PtPdSe<sub>2</sub>S<sub>2</sub>, free-standing 2D crystal; GLLB-SC; m<sub>e</sub>* 0.61 m_0
tetragonal Fe<sub>2</sub>CoPt<sub>5</sub> in P4/mmm; PET-OMat-S (machine-learned potential); bulk modulus K 174 GPa
tetragonal TlAlSb<sub>2</sub> in P-4m2; PBEsol; bulk modulus K 44 GPa
HfZrTiS₆, free-standing 2D crystal; r²SCAN; electron affinity χ 5.5 eV
MnCoNi6 in Pmm2, +2% uniaxial strain along [010]; PBE; N(E) within ~0.2 eV of E<sub>F</sub> 1.169 states/eV per atom; spin polarization ratio near the Fermi energy -56.11 %; maximum spin magnetic moment on a single atom 2.978 μB
monoclinic Fe<sub>7</sub>Co in P2/m; MEAM (force field) (remark: without LO-TO splitting); highest phonon wavenumber at q = 0 (without LO–TO splitting) 296 cm⁻¹
InGaAl₂O₆ in R3, (0001) plane strained biaxially by +1.6%, remaining dimensions unchanged; MACE-MPA-0+D3(BJ) (machine-learned potential); E(ε) − E(0) 8.159 meV/atom; direction-averaged in-plane stress σ<sub>ip</sub> (positive for tension) 8.030 GPa
α-cristobalite SiO<sub>2</sub> in P4<sub>1</sub>2<sub>1</sub>2; HSE06@PBE; calculated minimum direct energy gap 7.409 eV [experiment: SiO2 (P42/mnm): optical gap 8.75 eV (single crystal, 290 K, optical absorption threshold)]
monoclinic Ga<sub>3</sub>Al<sub>5</sub>N<sub>3</sub>As<sub>5</sub> in Cm; PET-OMat-S (machine-learned potential); bulk modulus K 76 GPa
vacancy-ordered double perovskite Cs2SnCl6 in Fm-3m, +1.6% uniaxial strain along [001]; LDA; mean atomic volume 28 A^3/atom [experiment: unstrained Cs2SnCl6 (Fm-3m): volume 30.78 Å³/atom (diffraction)]
CdCl2 in P42/mnm; r²SCAN; mean atomic volume 25 A^3/atom [experiment: CdCl2 (R-3m): volume 24.94 Å³/atom (diffraction)]
orthorhombic GaAlPAs in Pmm2, biaxially strained by +1% in the (001) plane; HSE03; calculated E<sub>gap</sub> 1.9 eV
hexagonal In<sub>2</sub>GaAlS<sub>6</sub> in P-6m2; r2SCAN+D4 (remark: doubtful: it includes the strain energy of another functional's geometry); enthalpy of formation -0.8 eV/atom
tetragonal RbBa<sub>4</sub>Sb<sub>3</sub>O in I4/mcm, biaxially strained by +1% in the (001) plane; PBE; calculated E<sub>gap</sub> 1.0 eV
CdO in F-43m; revPBE; bulk modulus K 85 GPa [experiment: CdO (Fm-3m): bulk modulus 140 GPa]
trigonal MgCd<sub>2</sub>ZnS<sub>4</sub> in P3m1; PBE0; calculated E<sub>gap</sub> 3.4 eV